{"formula": "post-perovskite magnesium metagermanate", "sg": "Cmcm", "xc": "GGA-PBEsol", "cell volume per atom [Å³/atom]": 9.2, "observed": "MgGeO3 (C2/c): volume = 10.88 Å³/atom (293 K, diffraction)"}
{"formula": "C2 Cr1 Mo2 N2 Ti1", "sg": "P3m1", "case": "superlattice, 1/1 stacking", "xc": "r²SCAN", "calculated band gap [eV]": 0.00}
{"formula": "CrRu3Zn2", "sg": "P4/mmm", "xc": "GGA-PBEsol", "spin polarization P close to the Fermi level [%]": 16.04}
{"formula": "Ag1 Cd1 Na1 S2", "sg": "P3m1", "xc": "r²SCAN", "density [g/cm³]": 4.703, "average nearest-neighbor distance [angstrom]": 2.629, "cell length a [angstrom]": 4.228, "lattice constant c [angstrom]": 7.011, "S–neighbour distance averaged over the 7 closest atoms [angstrom]": 2.782}
{"formula": "Co1 Fe1 Ni1 Pt1", "sg": "Pm", "case": "superlattice, 2/2 stacking", "xc": "GGA-PBEsol", "density [g/cm³]": 12.84, "average nearest-neighbor distance [angstrom]": 2.468, "cell length a [angstrom]": 7.178, "b-axis length [angstrom]": 3.642, "lattice constant c [angstrom]": 7.290, "conventional-cell β [deg]": 90.03}
{"formula": "ordered YNiCuZn₀.₅Cd₀.₅", "sg": "Pc", "case": "superlattice, 2/2 stacking", "xc": "r²SCAN", "density [g/cm³]": 7.057, "average nearest-neighbor distance [angstrom]": 2.541, "cell length a [angstrom]": 5.049, "b-axis length [angstrom]": 8.612, "lattice constant c [angstrom]": 7.441, "conventional-cell β [deg]": 119.2}
{"formula": "Au2 Sc1 Ti1", "sg": "Pmm2", "case": "superlattice, 3/3 stacking", "xc": "SevenNet-l3i5 (machine-learned potential)", "formation enthalpy [eV/atom]": -0.60}
{"formula": "GdYRu2Pd2", "sg": "Imm2", "case": "1 + 1 superlattice", "xc": "GGA-PBEsol", "Gd–neighbour distance averaged over the 16 closest atoms [angstrom]": 3.157}
{"formula": "ordered Zr₀.₅Hf₀.₅O₂", "sg": "I4₁/a", "xc": "HSE", "remark": "doubtful: a label or description may not fit the structure that was computed", "calculated band gap [eV]": 5.96}
{"formula": "Cu3 Li2 Ni3", "sg": "R-3m", "case": "superlattice, 1/1 stacking", "xc": "SCAN+rVV10", "calculated band gap [eV]": 0.00}
{"formula": "Al1 Si1 Ta1", "sg": "P2₁/m", "case": "superlattice, 4/4 stacking", "xc": "r²SCAN", "near-Fermi-level density of states (DOS, window half-width ≈ 0.4 eV) [states/eV per atom]": 0.337}
{"formula": "Au1 Ca1 Co1 Ge2", "sg": "I-4m2", "xc": "r²SCAN", "cell volume per atom [Å³/atom]": 18.5}
{"formula": "Pb3 Se4 Sn1", "sg": "C2/m", "xc": "HSE", "formation enthalpy [eV/atom]": -0.56}
{"formula": "Cd3 Mg3 Se2 Te4", "sg": "Cm", "xc": "HSE", "Se–neighbour distance averaged over the 4 closest atoms [angstrom]": 2.641}
{"formula": "discandium carbide", "sg": "P-3m1", "xc": "GGA-PBEsol", "near-Fermi-level density of states (DOS, window half-width ≈ 0.4 eV) [states/eV per atom]": 0.826}
{"formula": "As1 Ga1 Si1 Te1", "case": "sheet", "xc": "BEEF-vdW", "remark": "doubtful: it includes the strain energy of another functional's geometry", "formation enthalpy [eV/atom]": -0.09}
{"formula": "As1 Hf1 P1 Rh2", "sg": "P-3m1", "case": "superlattice, 2/2 stacking", "xc": "r²SCAN", "calculated band gap [eV]": 0.00}
{"formula": "zeta′-Au₅Sn", "xc": "DFT-LDA", "near-Fermi-level density of states (DOS, window half-width ≈ 0.4 eV) [states/eV per atom]": 0.292}
{"formula": "Ag1 Au1 Ti2", "sg": "Pmm2", "case": "superlattice, 3/3 stacking", "xc": "r²SCAN", "magnetic moment per atom [μB per atom]": 0.63}
{"formula": "ordered Al₀.₂₅In₀.₂₅Ga₀.₅As", "sg": "Pc", "case": "superlattice, 2/2 stacking", "xc": "HSE", "In–neighbour distance averaged over the 4 closest atoms [angstrom]": 2.606, "Al–neighbour distance averaged over the 4 closest atoms [angstrom]": 2.450}
{"formula": "Cr1 Ga4 Ti4 W1", "sg": "P4/m", "xc": "PET-OMat-S (machine-learned potential)", "formation enthalpy [eV/atom]": -0.27}
{"formula": "Al1 Au1 Cu1 Sc4 Zn1", "sg": "R-3m", "case": "superlattice, 2/2 stacking", "xc": "MACE-MPA-0 (machine-learned potential)", "compression modulus [GPa]": 76}
{"formula": "Al3 Hf1 Zr1", "sg": "Cc", "case": "superlattice, 2/2 stacking", "xc": "r²SCAN", "calculated band gap [eV]": 0.00}
{"formula": "ordered ScPtPdZn₀.₅Cd₀.₅", "sg": "P-4m2", "case": "superlattice, 1/1 stacking", "xc": "MACE-MPA-0 (machine-learned potential)", "cell volume per atom [Å³/atom]": 16.8}
{"formula": "La2CoNi", "sg": "P-3m1", "case": "1 + 1 superlattice", "xc": "MVS", "near-Fermi-level density of states (DOS, window half-width ≈ 0.4 eV) [states/eV per atom]": 0.778}
{"formula": "Br4 Li1 Tl1", "sg": "C2/m", "xc": "DFT-LDA", "formation enthalpy [eV/atom]": -1.20}
{"formula": "AgInSTe", "sg": "R3m", "xc": "GGA-PBEsol", "formation enthalpy [eV/atom]": -0.20}
{"formula": "Cu2C2N2SeS", "sg": "Pm", "case": "1 + 1 superlattice", "xc": "r²SCAN", "cell volume per atom [Å³/atom]": 18.2}
{"formula": "ordered Sc₀.₂₅Ga₀.₂₅In₀.₂₅Al₀.₂₅N", "sg": "Pm", "case": "superlattice, 1/1 stacking", "xc": "GGA-PBEsol", "reflectivity at 589 nm [%]": 21.78, "refractive index at a wavelength of 589 nm": 2.744, "optical extinction coefficient at a wavelength of 589 nm": 0.122, "refractive index at a wavelength of 193 nm": 2.050, "optical extinction coefficient at a wavelength of 193 nm": 1.776}
{"formula": "Hf2Zr4Pt3Rh3", "sg": "Pmmm", "case": "1 + 1 superlattice", "xc": "OFR2", "calculated band gap [eV]": 0.00}
{"formula": "O4 Sn1 Zr1", "sg": "P-42₁m", "case": "superlattice, 2/2 stacking", "xc": "HSE", "calculated band gap [eV]": 4.53}
{"formula": "Cd3 Ir3 Nb2", "sg": "R-3m", "case": "superlattice, 1/1 stacking", "xc": "r²SCAN", "cell volume per atom [Å³/atom]": 16.8}